DFT results

At the LDA level, a neutral vacancy on the molybdenum sublattice (V_Mo) in 2H-MoS2 (P63/mmc) (biaxial ε∥ = +2.4% on (0001), 24 atoms/cell) (remark: doubtful: the moment doesn't fit the electron count, so bands are partly filled on this k-mesh) shows a net spin moment of the cell of 1.209 μB and a largest spin moment on one atom of 0.185 μB.
According to r2SCAN, a neutral vacancy on the silicon sublattice (V_Si) in FeSi-type MnSi (supercell of 32 atoms) has a density of states within about 0.4 eV of the Fermi level of 0.435 states/eV per atom, a spin polarisation near the Fermi level of -25.51 %, a net spin moment of the cell of 36.15 μB and a largest spin moment on one atom of 2.772 μB.
At the PBEsol level, the (100) Ca2CuO2Cl2 surface (I4/mmm) (film 9.6 angstroms in thickness) shows a surface energy of 0.9 J/m².
At the LDA level, the (100) RuCoGeSi surface (P21) (film 13.9 angstroms in thickness) shows a density of states within about 0.2 eV of the Fermi level of 0.624 states/eV per atom, a spin polarisation near the Fermi level of -7.33 % and a largest spin moment on one atom of 0.430 μB.
According to PET-OMAD-S (machine-learned potential), MgCdAsCl (P3m1) has a volume of 28 Å³ per atom.
At the PBEsol level, a substitutional indium impurity at the germanium site (In_Ge) (site 2 of 2) in HfZrGe2O8 (C2) (substitution level 1/4) (remark: doubtful: it relaxed to a cell whose proportions differ from the given one's by over 8%) shows a substitution energy of 3.0 eV.
At the LDA level, SbAs (R3m) shows a lattice constant a of 4.034 Å, a lattice constant c of 10.44 Å, a density of 6.657 g/cm³, a mean distance to the nearest neighbour of 2.722 Å and a shortest distance between two atoms of 2.722 Å. When it is measured, a = 4.066, c = 10.889 Å (single crystal, 295 K, single-crystal X-ray diffraction). When SbAs (hexagonal, R-3m) is measured, the density is 6 g/cm³ (298 K).
According to LDA, the (010) Ga2AlAs3 surface (Imm2) (film 18.1 angstroms in thickness) has an ionization potential of 5.3 eV.
According to PBEsol, the (001) Li surface (Fm-3m) (film 17.2 angstroms in thickness) has a surface energy of 0.5 J/m².
At the PBE level, the (100) surface of BaSeO4 (Pnma) (9.2 Å film) shows an ionization potential of 5.8 eV.
At the HSE06+D3(BJ) level, neutral antisite sodium on the titanium sublattice (Na_Ti) in NaSr2LaTi4O12 (P-42m) (supercell of 40 atoms) shows a calculated widest gap near the Fermi level of 2.665 eV, a calculated gap between filled and empty levels of 0.113 eV, a net spin moment of the cell of 3 μB and a largest spin moment on one atom of 0.498 μB.
According to LDA, a two-dimensional crystal of Fe2AsCl (P4mm) (3-layer stack) has a density of states within about 0.2 eV of the Fermi level of 0.451 states/eV per atom, a spin polarisation near the Fermi level of 41.41 % and a largest spin moment on one atom of 2.510 μB.
According to PBEsol, WMoN2 (P63/mmc) (+0.75% biaxial strain in the (0001) plane, indexed on the ordered cell) has a density of states within about 0.4 eV of the Fermi level of 0.424 states/eV per atom.
According to r2SCAN, neutral antisite gold on the copper sublattice (Au_Cu) in auricupride (Cu3Au) (supercell of 32 atoms) has a mean outward shift of the defect site's first shell of neighbours of 0.058 Å and a largest shift of a host atom of 0.084 Å.
According to revPBE, the (010) MoP2 surface (Cmc21) (film 16.7 angstroms in thickness) has a work function of 4.7 eV.
According to WC, a neutral vacancy on the tellurium sublattice (V_Te) (next to 2 Bi and 4 Sb) in a sheet of Bi2Sb2SeS3Te2 (supercell of 20 atoms) (remark: doubtful) has a net spin moment of the cell of 0.203 μB and a largest spin moment on one atom of 0.031 μB.
At the r2SCAN+rVV10 level, a neutral vacancy on the sulfur sublattice (V_S) (site 2 of 4) in SiGe3S8 (C2) (24-atom host supercell, chemical potentials taken from the elemental phases) (remark: doubtful: it includes the strain energy of another functional's geometry) shows a formation energy of 2.4 eV.
At the PBEsol level, the (010) surface of Ta4WC5 (Immm) (6.6 Å film) shows a density of states within about 0.2 eV of the Fermi level of 0.461 states/eV per atom.
According to LDA, a neutral Si vacancy (next to 4 Si) in Ge3Si5 (Amm2) (under +4.5% of biaxial strain in the (001) plane, 32-atom cell) has a net spin moment of the cell of 0.002 μB and a largest spin moment on one atom of 0.000 μB.
At the PBEsol level, the (10-10) surface of wurtzite AlP (P63mc) (16.8 Å film) shows an ionization potential of 5.6 eV.
At the PBE level, the (100) D023 ZrAl3 surface (film 8.0 angstroms in thickness) (remark: doubtful: it includes the strain energy of another functional's geometry) shows a surface energy of 1.7 J/m².
At the r2SCAN+D3(BJ) level, a two-dimensional crystal of Bi2S3 (R-3m) (3-layer stack) shows a cleavage energy of 0.3 J/m².
According to PBEsol, a neutral N vacancy in a sheet of HfNI (under -2% of biaxial strain in its plane, 24-atom cell, from the pure elements) has a formation energy of 3.6 eV.
According to PBE, TiPdSi2 (Pmn21) (remark: doubtful: it includes the strain energy of another functional's geometry) has a formation energy of -0.5 eV per atom.